We ran rSCAN on tetragonal Hf-Au compound HfAu (No. 129) (remark: doubtful) and found that its average band velocity magnitude at E_F is 4.910 10⁵ m/s.

When tetragonal HfTiN2O (No. 107) (+0.8% biaxial strain in the (110) plane) is calculated with BLYP+U, the ε(0) is 26.

When tetragonal LiSr2NSe (No. 123) is calculated with HSE06, the E_onset (α = 10 μm⁻¹) is 2.955 eV, the power reflection coefficient at 589 nm is 18.02 %, the refractive index n (λ = 589 nm) is 2.467, the k at 589 nm is 0.129, the refractive index n (λ = 193 nm) is 1.952 and the k at 193 nm is 1.206.

When tetragonal V-Cr compound V2Cr3 (No. 139) (+1% biaxial strain in the (110) plane, other dimensions held) is calculated with PBEsol (remark: without LO-TO splitting), the highest optical phonon frequency at Γ is 328 cm^-1.

When AgSbS (C2/m) is calculated with r²SCAN (remark: without LO-TO splitting), the highest optical phonon frequency at Γ is 294 cm^-1.

When trigonal ordered Zr0.5Hf0.5S1.5Se0.5 (No. 156) is calculated with rVV10, the average volume per atom is 24 Å³ per atom.

When hexagonal strontium lanthanum silicide Sr2LaSi6 (No. 191) is calculated with PET-OMat-S (machine-learned potential), the E_f is -0.4 eV per atom.

We ran optB88-vdW on In3Ga3P4As2 (P3m1) (remark: doubtful: it includes the strain energy of another functional's geometry) and found that its E_f is -0.3 eV per atom.

When L12 NbRh3 (-2% biaxial strain in the (111) plane) is calculated with HISS, the lowest ω_opt(Γ) (< 0 if imaginary) is 151.3 cm^-1.

When hexagonal rubidium potassium sodium phosphide RbKNaP (No. 186) is calculated with PBEsol, the B_0 is 17 GPa.

We ran MS2 on tetragonal Rh-Pd-Zn-Al compound RhPdZnAl (No. 99) (+3% uniaxial strain along [110]) and found that its mean density of states in a window of roughly ±0.2 eV centred on E_F is 0.276 states/eV per atom and its average band velocity magnitude at E_F is 6.309 10⁵ m/s.

We ran EAM (force field) on rhombohedral Co-Pt-Al compound CoPt3Al4 (No. 146) and found that its average volume per atom is 15 Å³ per atom.

We ran B3LYP on hexagonal cesium potassium palladium germanide CsKPdGe2 (No. 187) (-1% biaxial strain in the (10-10) plane) and found that its average volume per atom is 45 Å³ per atom.

When cubic lanthanum aluminum oxide (No. 221) is calculated with G0W0+BSE, the refractive index n at 589 nm with electron-hole interaction is 2.057. In the lab, LaAlO3 (R-3c) shows a refractive index of 2 (at 1240 nm, spectroscopic ellipsometry).

When monoclinic WSTe (No. 12) is calculated with r2SCAN+rVV10, the lowest ω_opt(Γ) (< 0 if imaginary) is -190.1 cm^-1.

We ran optPBE-vdW on tetragonal titanium niobium copper silicide TiNbCu2Si4 (No. 99) and found that its mean density of states in a window of roughly ±0.2 eV centred on E_F is 0.231 states/eV per atom.

When cubic SrF2 (Fm-3m) is calculated with evGW@r2SCAN, the computed energy gap is 11.5 eV.

When stannite-type Cu2MnGeSe4 is calculated with PBEsol, the mean density of states in a window of roughly ±0.4 eV centred on E_F is 0.228 states/eV per atom, the spin polarisation in the vicinity of the Fermi level is 13.47 %, the Hill-averaged shear modulus G_H is 22.12 GPa, the isotropic Young's modulus in the Voigt–Reuss–Hill (VRH) scheme is 59.76 GPa, the C11 is 84.95 GPa and the C12 is 61.77 GPa.

We ran PBEsol on tetragonal MgTeO4 (No. 82) and found that its average high-frequency dielectric constant is 2.307, its directionally averaged long-wavelength refractive index is 1.519 and its birefringence Δn (n_e − n_o) is 0.013.

When HfZrRu2Sn2 (P-4m2) is calculated with r²SCAN, the average volume per atom is 21 Å³ per atom.

We ran HSE06 on tetragonal Ta-Co compound Ta2Co (No. 140) (-3% biaxial strain in the (001) plane) (remark: without LO-TO splitting) and found that its highest optical phonon frequency at Γ is 317 cm^-1.

We ran r2SCAN+D3(BJ) on monoclinic Cu2HgSnS2Se2 (No. 5) (remark: doubtful: it includes the strain energy of another functional's geometry) and found that its E_f is -0.4 eV per atom.

We ran optB86b-vdW on thortveitite-type manganese(II) pyroarsenate (remark: not the ground state; doubtful: it includes the strain energy of another functional's geometry) and found that its E_f is -1.4 eV per atom.

When trigonal Mg3Cu3S4Te2 (No. 156) (at 4 GPa) is calculated with r²SCAN (remark: without LO-TO splitting), the highest optical phonon frequency at Γ is 434 cm^-1.